Calculated properties

LDA predicts that SnGe [Amm2] (-0.5% uniaxial strain along [100]) has a volume of 22.1 Å³/atom. HSE06+D3 gives Lu2S3 [R-3m, no. 166] (-1% biaxial strain in the (0001) plane) a computed band gap of 3.09 eV. When unstrained Lu2S3 (R-3c) is measured, the band gap is 3.44 eV (295 K, optical absorption edge).